We ran rev-vdW-DF2 on an atomically thin sheet of TiS3 (titanium trisulfide) and found that its electron affinity (EA) is 5.29 eV. When an atomically thin sheet of ScBi2SbTe6 (space group Cm, no. 8) (2-layer stack) is calculated with SCAN (remark: doubtful), the electron affinity (EA) is 4.01 eV. When an atomically thin sheet of TiSSe (space group R3m, no. 160) (1 layer thick) is calculated with r2SCAN+rVV10, the electron affinity (EA) is 5.73 eV. We ran DFT-HSE06 on a sheet of WMoO4 (space group Cm) (3 layers) and found that its electron affinity (EA) is 5.42 eV. When a (001)-oriented surface of tetragonal barium peroxide (13.7 Å thick) is calculated with HSE06@PBE, the electron affinity (EA) is 1.69 eV. When a (10-10)-oriented surface of AlN (aluminum nitride) (16.2 Å thick) is calculated with rSCAN, the electron affinity (EA) is 2.67 eV. In the lab, AlN (P63mc) shows an electron affinity of 1.9 eV. When a (001)-oriented surface of LiAlO2 (lithium aluminum oxide) (space group P41212, no. 92) (4.7 Å thick) is calculated with DFT-PBEsol, the electron affinity (EA) is 2.59 eV. We ran DFT-PBE on a (11-20) thin film of NaYF4 (sodium yttrium fluoride) (~8 Å thick ({110} of the parent cubic lattice), outermost Y replaced by Tl) and found that its electron affinity (EA) is 4.13 eV. When a (11-20)-oriented surface of Sn3Ge (space group P3m1, no. 156) (H-capped slab of thickness 4.5 Å) is calculated with DFT-PBE, the electron affinity (EA) is 3.16 eV. When a (10-10)-oriented surface of wurtzite gallium antimonide (7.5 Å thick) is calculated with DFT (LDA), the electron affinity (EA) is 4.10 eV. Experimentally, GaSb (zinc blende, F-43m) has an electron affinity of 4.06 eV. When a (11-20)-oriented surface of Al3PAs2 (space group P3m1, no. 156) (6.0 Å thick) is calculated with r2SCAN+D3(BJ), the electron affinity (EA) is 5.00 eV. When a (11-20)-oriented surface of CdHgSTe (space group R3m, no. 160) (8.7 Å thick) is calculated with DFT-PBEsol, the electron affinity (EA) is 4.46 eV. When an atomically thin sheet of Sb2SeTe2 (space group R3m, no. 160) (1 layer thick) is calculated with LAK (remark: doubtful), the electron affinity (EA) is 3.89 eV. When a (001)-oriented surface of stishovite (silicon dioxide) (5.4 Å thick) is calculated with r2SCAN+D4, the electron affinity (EA) is 3.41 eV. When SiO2 (amorphous) is measured, the electron affinity is 0.9 eV (298 K). We ran PBE+D3 on an atomically thin sheet of Sb4S3Se3 (space group P2/m, no. 10) (3-layer stack) and found that its electron affinity (EA) is 4.98 eV. We ran revPBE on an atomically thin sheet of BN (boron nitride) (space group P-6m2, no. 187) (1 layer thick) and found that its electron affinity (EA) is 1.10 eV. Experimentally, BN (cubic, F-43m) has an electron affinity of -0.3 eV. We ran DFT-PBE on the (110) surface of zinc-blende GaP (space group F-43m) (7.8 Å film) and found that its electron affinity (EA) is 4.08 eV. As measured, it has an electron affinity of 3.74 eV ((110) face, photoemission ionisation energy less the band gap). We ran PBE+D3(BJ) on an atomically thin sheet of Sb2Te3 (antimony(III) telluride) (space group R-3m, no. 166) (2-layer stack) and found that its electron affinity (EA) is 4.25 eV. When a (11-20)-oriented surface of InAlSbBi (space group R3m, no. 160) (9.2 Å thick) is calculated with SCAN, the electron affinity (EA) is 3.96 eV. When a (111)-oriented surface of cubic silver(I) oxide (13.6 Å thick) is calculated with PBE+D3(BJ), the electron affinity (EA) is 4.67 eV. When an atomically thin sheet of Ga2AsI (space group Cm, no. 8) (1 layer thick) is calculated with DFT-r2SCAN (remark: doubtful), the electron affinity (EA) is 4.32 eV. We ran r2SCAN+rVV10 on a (11-20)-oriented surface of Al2AsSb (space group R3m, no. 160) (10.5 Å thick) and found that its electron affinity (EA) is 4.43 eV. We ran rev-vdW-DF2 on the (10-10) surface of AlInO3 (space group P63/mmc) (5.7 Å film) and found that its electron affinity (EA) is 4.68 eV. When an atomically thin sheet of CdI2-type hafnium diselenide (5-layer stack) is calculated with PBE0@PBE, the electron affinity (EA) is 4.47 eV.